{"compound": "InAl6N7", "space_group": "#160", "system": "uniaxial [0001] strain of +0.5%", "method": "DFT-r2SCAN", "volume [Å³ per atom]": 11.1}
{"compound": "SrAu2GaSn", "space_group": "#44", "method": "r²SCAN+rVV10", "formation energy [eV per atom]": -0.58}
{"compound": "ScAuAg", "space_group": "#123", "method": "DFT-HSE06", "volume [Å³ per atom]": 18.5}
{"compound": "MoFe2Rh", "space_group": "#139", "method": "MACE-MPA-0 (machine-learned potential)", "shear modulus (Hill average) [GPa]": 85.33, "Young's modulus (Hill average) [GPa]": 223.4, "elastic constant C11 [GPa]": 273.5, "elastic constant C12 [GPa]": 180.4, "elastic constant C13 [GPa]": 152.1, "elastic constant C33 [GPa]": 248.1}
{"compound": "RbIF6", "space_group": "R-3m", "method": "r²SCAN+D3(BJ)-ATM", "theoretical band gap [eV]": 4.31}
{"compound": "La2ZnO2", "space_group": "I4/mmm", "method": "DFT-PBEsol", "lattice constant a [Å]": 4.099, "lattice constant c [Å]": 12.63, "density [g/cm³]": 5.871, "mean distance to the nearest neighbour [Å]": 2.592}
{"compound": "ordered Si2.5Ge1.5C", "space_group": "#160", "system": "pressurized to 4 GPa", "method": "DFT-HSE06", "volume [Å³ per atom]": 15.9}
{"compound": "Y2Sc6N", "space_group": "#225", "method": "DFT (LDA)", "density of states within about 0.2 eV of the Fermi level [states/eV per atom]": 1.632}
{"compound": "La4CuZn", "space_group": "#123", "method": "PET-OMAD-S (machine-learned potential)", "remark": "doubtful: it relaxed to a cell whose proportions differ from the given one's by over 8%", "elastic constant C44 [GPa]": 13.92, "Poisson's ratio (Hill average)": 0.348, "longitudinal speed of sound in a polycrystal [km/s]": 2.645, "transverse speed of sound in a polycrystal [km/s]": 1.278, "elastic Debye temperature [K]": 142.9}
{"compound": "ordered La2GaSi1.5Ge1.5", "space_group": "#5", "method": "BEEF-vdW", "theoretical band gap [eV]": 0.00}
{"compound": "Y2AgF8", "space_group": "#12", "method": "optB88-vdW", "volume [Å³ per atom]": 14.6}
{"compound": "SrCdCu4O6", "space_group": "#25", "method": "rMS-RPBEl", "density of states within about 0.4 eV of the Fermi level [states/eV per atom]": 0.291}
{"compound": "ordered K1.5Rb0.5PdH2", "space_group": "#38", "method": "rev-vdW-DF2", "remark": "doubtful: it includes the strain energy of another functional's geometry", "energy of mixing from Rb2PdH2 and K2PdH2 in the I4/mmm structure [meV/atom]": 4.496}
{"compound": "NaTaN2", "space_group": "#122", "method": "DFT-PBEsol", "bulk modulus [GPa]": 69}
{"compound": "W8Pd", "space_group": "#139", "method": "HISS", "volume [Å³ per atom]": 15.7}
{"compound": "TaP (tantalum phosphide)", "space_group": "#63", "method": "DFT-r2SCAN", "remark": "without LO-TO splitting", "highest zone-center phonon frequency [cm⁻¹]": 405, "measured": "TaP (I41md): highest zone-centre phonon = 411 cm⁻¹ (single crystal, Raman at room temperature)"}
{"compound": "SrV2O6 (strontium metavanadate)", "space_group": "#12", "method": "DFT-PBEsol", "lowest optical phonon at the zone centre (negative if imaginary) [cm⁻¹]": 71.67, "mean electronic relative permittivity": 3.655, "long-wavelength refractive index (mean over directions)": 1.912}
{"compound": "Zn5S2Se2Te", "space_group": "Imm2", "method": "Stillinger-Weber (force field)", "lowest optical phonon at the zone centre (negative if imaginary) [cm⁻¹]": 62.33}
{"compound": "K2ZnGeO4", "space_group": "#82", "method": "BEEF-vdW", "formation energy [eV per atom]": -1.76}
{"compound": "Au2InSi3", "space_group": "#115", "method": "MACE-MPA-0 (machine-learned potential)", "volume [Å³ per atom]": 19.9}
{"compound": "W5Pb", "space_group": "Cmmm", "method": "DFT-HSE06", "formation energy [eV per atom]": 0.62}
{"compound": "WC-type zirconium monotelluride", "system": "biaxial ε_∥ = +1.6%, (10-10) plane", "method": "DFT-HSE06", "remark": "without LO-TO splitting", "highest zone-center phonon frequency [cm⁻¹]": 206}
{"compound": "ordered AgSn0.5Ge0.5As", "space_group": "#1", "method": "TASK", "density of states within about 0.2 eV of the Fermi level [states/eV per atom]": 0.143}
{"compound": "HfNb2RuN4", "space_group": "#156", "method": "WC", "density of states within about 0.2 eV of the Fermi level [states/eV per atom]": 0.301}